formula; space group; measured; method; minimum direct band gap (evGW0) [eV]
Ag₂ZnSnTe₄; I4̄, No. 82; -; evGW0 from r2SCAN; 0.96
Rb2(SeH)I; P21/m; -; evGW0 from r2SCAN; 5.90
B₄C; Cm, No. 8; B4C (icosahedral, R-3m): band gap 2.0 eV; evGW0 from r2SCAN; 4.47
YScO₃; Pnma, No. 62; -; evGW0 from r2SCAN; 7.56
AlNbBr₈; Cmcm, No. 63; -; evGW0 from r2SCAN; 3.89
Zn₂SiSe₄; I4̄2m, No. 121; -; evGW0 from r2SCAN; 3.85
orthorhombic GeSe; -; smallest direct gap 1.21 eV (orthorhombic layered, 300 K, photoreflectance); evGW0 from r2SCAN; 1.60
Na3SnO3(NH2); P-1; -; evGW0 from r2SCAN; 5.45
GaAs; -; band gap 1.43 eV (zincblende); evGW0 from r2SCAN; 1.56
Ba₂Si₅N₈; Pmn2₁, No. 31; optical gap 3.98 eV (approximate); evGW0 from r2SCAN; 4.85
Sn₃GeO₅; P2₁, No. 4; -; evGW0 from r2SCAN; 3.42
Na₄Sn₂Si₃O₁₂; R3̄c, No. 167; -; evGW0 from r2SCAN; 7.00